DFT results

With DFT (r2SCAN), we obtain for OsPdCl6 (R3) a V/N of 24.8 Å³ per atom.

Calculations on chromium aluminum carbide MAX phase with r2SCAN+rVV10 yield a maximum on-site magnetic moment of 1.29 Bohr magnetons, a volume magnetization μ0M of 0.00 T, an absolute spin polarisation at the Fermi level of 0.0 % and an energy advantage of parallel spin alignment over the best alternative arrangement of -69 meV per magnetic atom.

With r2SCAN+rVV10, we obtain for Rb2PdI5 (Cmmm) a total magnetic moment per atom of 0.00 μB per atom.

With DFT (r2SCAN), we obtain for SnMgK2O4 (I-4) a ρ_calc of 3.52 g/cc, a formation energy with respect to competing phases of 48 meV atom⁻¹ and a cohesive energy (E_coh) of 4.29 eV/atom.

Calculations on NaTiS2 (sodium titanium disulfide) (R-3m) (j: 0.0, double counting: fixed, kelvin: 600) with PBEsol+DMFT at 600 K with J = 0 eV and a fixed double counting, paramagnetic yield a correlation-induced mass enhancement calculated with DMFT of 1.4, a coefficient of the T-linear electronic heat capacity per formula unit in DMFT of 12.8 mJ/(mol K²), a DMFT long-time local moment along one axis in the paramagnetic state, maximum over sites of 0.3 Bohr magnetons and a max. local √⟨m_z²⟩ (DMFT) of 1.44 Bohr magnetons.

Calculations on Be3Ni2Co2Si3 (P-3m1) with DFT (r2SCAN) yield an E_form of -0.36 eV/atom.

With r2SCAN+U, we obtain for CoRbO2 (Pna21) a maximum on-site magnetic moment of 2.70 Bohr magnetons, a volume magnetization μ0M of 0.00 T and an energy advantage of parallel spin alignment over the best alternative arrangement of -260.7 meV per magnetic atom.

With r2SCAN+rVV10, we obtain for Ba3TeF4 (P4/mmm) a ρ_calc of 5.37 g/cc, a formation energy with respect to competing phases of 2 meV atom⁻¹ and a cohesive energy (E_coh) of 5.30 eV/atom.

Calculations on TiCoH4 (P4/mmm) with DFT (r2SCAN) yield an E_form of -0.17 eV/atom.

Calculations on Ba4NI4F (Pban) with r2SCAN+rVV10 yield a ρ_calc of 5.01 g/cc, a formation energy with respect to competing phases of -5 meV atom⁻¹ and a cohesive energy (E_coh) of 4.21 eV/atom.

Calculations on NaThFeH5 (Imm2) with DFT (r2SCAN) yield a ρ_calc of 6.34 g/cc, a formation energy with respect to competing phases of 54 meV atom⁻¹ and a cohesive energy (E_coh) of 3.28 eV/atom.

Calculations on Na2C2 (sodium carbide) (C2/m) with mBJ yield a calculated difference between the lowest direct gap and the fundamental band gap in mBJ of 0.00 eV.

Calculations on Si (silicon) (P2/m) with DFT (r2SCAN) yield a ρ_calc of 2.08 g/cc and a formation energy with respect to competing phases of 138 meV atom⁻¹. Measurements on Si (α) find a density of 2.33 g/cm³ (298 K).

With r2SCANh, we obtain for ThLiNSe (P4/nmm) an E_form of -1.96 eV/atom.

With DFT (r2SCAN), we obtain for Li5Ge (P-3m1) a total magnetic moment per atom of 0.00 μB per atom.

With DFT (r2SCAN), we obtain for Mo2CuLuO8 (P-1) a calculated band-gap energy of 0.86 eV.

Calculations on MnKFr2O4 (P21/m) with r2SCAN+U yield a total magnetic moment per atom of 0.00 μB per atom.

Calculations on BaPdRuO5 (Cmcm) with DFT (r2SCAN) yield a total magnetic moment per atom of 0.00 μB per atom.

Calculations on Mg3Br4Cl2 (C2/c) with r2SCAN+rVV10 yield a ρ_calc of 3.40 g/cc, a formation energy with respect to competing phases of 5 meV atom⁻¹ and a cohesive energy (E_coh) of 3.42 eV/atom.

With DFT (r2SCAN), we obtain for RbCoF4 (P4/mbm) an E_form of -2.53 eV/atom.

Calculations on V3O5 (P-1) with r2SCAN+U yield a calculated Eg^dir of 0.59 eV. Measurements on V3O5 (semiconducting low-temperature phase, P2/c) find an optical gap of 0.62 eV (single crystal, 296 K, direct-transition plot, approximate, reflectance).

With r2SCAN+U, we obtain for FeLiSi2O6 (P32) a maximum on-site magnetic moment of 3.80 Bohr magnetons, a volume magnetization μ0M of 0.00 T and an energy advantage of parallel spin alignment over the best alternative arrangement of -6 meV per magnetic atom.

With DFT (r2SCAN), we obtain for MnYGe (Pnma) a V/N of 20.0 Å³ per atom. In experiments on it, the volume is 19.69 Å³/atom (diffraction).

With DFT (r2SCAN), we obtain for FeMn5C3 (P2/m) a ρ_calc of 6.52 g/cc, a formation energy with respect to competing phases of 31 meV atom⁻¹, a cohesive energy (E_coh) of 4.88 eV/atom and an electronic density of states at the Fermi level N(EF) of 0.41 per eV per atom.